DFT results

GGA-PBEsol run on magnesium antimonide (P-3m1, trigonal), +1.6% strain along [0001], no Poisson relaxation finished: average distance from each atom to its closest neighbor = 2.885 Å, shortest Sb–neighbor distance in the first coordination shell = 2.831 Å, longest Sb–neighbour distance in the first coordination sphere = 3.100 Å
revPBE run on Mn2CoCuSb2 (P-4m2, tetragonal), (100) plane strained biaxially by -1.5% finished: theoretical E_g = 0.00 eV
GGA-PBE run on cubic perovskite SrTaO3 finished: aggregate compressional wave velocity V_P = 6.124 km s⁻¹, polycrystalline transverse sound velocity = 3.284 km s⁻¹, θ_D from the mean sound velocity = 461.4 K
PET-OMAD-S (machine-learned potential) run on Ba3B6Ge2O16 (P-1), +2% biaxial strain in the (001) plane, other dimensions held finished: energy relative to the unstrained structure = 5.095 meV/atom, ⟨σ_∥⟩ (tension positive) = 3.055 GPa
GGA-PBE run on lithium thioantimonate (P-43m, cubic) finished: isotropic shear modulus μ (Hill approximation) = 5.93 GPa, VRH Young's modulus = 14.72 GPa, elastic modulus C11 = 24.24 GPa, elastic modulus C12 = 2.13 GPa, elastic modulus C44 = 3.80 GPa
GGA-PBEsol run on NaLi2CuTiSe4 (P-42m) finished: hole eff. mass (directional harmonic avg.) = 1.062 m₀
r²SCAN run on copper(II) oxide (P4_2/mmc, tetragonal), shear strain of +4.5% between the [110] and [001] directions (remark: without LO-TO splitting) finished: highest Γ-point phonon frequency = 535 cm⁻¹ [measured: unstrained CuO (monoclinic tenorite, C2/c): highest zone-centre phonon = 633.5 cm⁻¹ (powder, in situ Raman)]
GGA-PBE run on Ga4PAs2Sb (Amm2) finished: atomic volume = 24.5 Å³ per atom
PET-MAD-S 1.6 (machine-learned potential) run on Ti2CN (P4/mmm, tetragonal), -0.8% axial strain in the [100] direction finished: lowest zone-center optical phonon frequency (negative if imaginary) = 249.3 cm⁻¹
r²SCAN run on CuPt-ordered Ga0.5Al0.5As, -1.5% axial strain in the [0001] direction finished: electron band mass = 0.09 m₀
PBEsol+D3 run on MgCd2SnO4 (Amm2) (remark: doubtful: it includes the strain energy of another functional's geometry) finished: enthalpy of formation = -1.42 eV atom⁻¹
GGA-PBE run on ordered Sc0.5In0.5N (P-3m1, trigonal), +2.4% axial strain in the [0001] direction finished: theoretical direct band gap = 0.947 eV
GGA-PBE run on In3Li5O4 (C2/m, monoclinic) finished: density ρ = 4.386 g/cm3, average distance from each atom to its closest neighbor = 2.013 Å, lattice constant a = 8.445 Å, unit-cell parameter b = 6.695 Å, c lattice constant = 6.087 Å, β (conventional cell) = 102.9 deg
LDA run on CoPdGe (P-62m) finished: net magnetic moment μ = 0.17 μ_B/atom
GGA-PBEsol run on hexagonal diamond silicon (P6_3/mmc, hexagonal) finished: K_0 = 94 GPa [measured: Si (diamond, Fd-3m): bulk modulus = 99 GPa]
LDA run on lithium orthogermanate (P-1, triclinic), (001) plane strained biaxially by +2% finished: theoretical E_g = 3.91 eV
GGA-PBEsol run on CdHgS2 (P3m1) (remark: without LO-TO splitting) finished: highest Γ-point phonon frequency = 290 cm⁻¹
GGA-PBEsol run on ordered Hf0.25Zr0.75O2 (I-42m, tetragonal), (110) plane strained biaxially by +0.75% finished: electron band mass = 0.80 m₀
CHGNet 0.3.0 (machine-learned potential) run on GST-225 (Cm, monoclinic), (001) in-plane biaxial strain of +3%, no out-of-plane cell relaxation finished: energy relative to the unstrained structure = 7.028 meV/atom, ⟨σ_∥⟩ (tension positive) = 1.095 GPa
GGA-PBEsol run on YNbCS (R3m, rhombohedral), at 6 GPa finished: N(E) within ~0.2 eV of E_F = 0.275 states/eV per atom, Fermi velocity averaged over the Fermi surface = 3.670 10⁵ m/s
GGA-PBEsol run on lanthanum indate (R-3c, rhombohedral), +2% axial strain in the [0001] direction finished: atomic volume = 14.1 Å³ per atom [measured: unstrained LaInO3 (Pnma): volume = 13.97 Å³/atom (295 K, diffraction)]
PBE+U run on Na8Cu3V2O10 (Cm, monoclinic) finished: lattice constant a = 9.264 Å, unit-cell parameter b = 14.02 Å, c lattice constant = 5.655 Å, β (conventional cell) = 114.0 deg
SevenNet-0 (machine-learned potential) run on TiVWN3 (P3m1) finished: atomic volume = 9.7 Å³ per atom
AM05 run on Be3Al (P-6m2, hexagonal) finished: N(E) within ~0.2 eV of E_F = 0.320 states/eV per atom, Fermi velocity averaged over the Fermi surface = 8.163 10⁵ m/s
AM05 run on SrCN2 (R-3m) finished: atomic volume = 10.3 Å³ per atom
PET-OMat-S (machine-learned potential) run on AuPdAl4 (Cccm) (remark: without LO-TO splitting) finished: highest Γ-point phonon frequency = 294 cm⁻¹
GGA-PBEsol run on PdNiSi2 (P21), -2.25% uniaxial strain along [001], other dimensions held finished: average distance from each atom to its closest neighbor = 2.395 Å, longest Si–neighbour distance in the first coordination sphere = 3.041 Å
GGA-PBEsol run on In2GaAlSe6 (P-6m2, hexagonal) finished: enthalpy of formation = -0.46 eV atom⁻¹
r²SCAN run on ordered Hf0.5Ti0.5S2 (P2_1/m, monoclinic) finished: electron band mass = 0.52 m₀
GGA-PBE run on SnSi4Ge5 (Cm), +1.5% uniaxial strain along [001] finished: atomic volume = 23.5 Å³ per atom
MS2 run on WMoReS6, ultrathin sheet finished: N(E) within ~0.2 eV of E_F = 0.436 states/eV per atom
PET-OMat-S (machine-learned potential) run on MnNiAlSn (F-43m, cubic) finished: lowest zone-center optical phonon frequency (negative if imaginary) = 89.92 cm⁻¹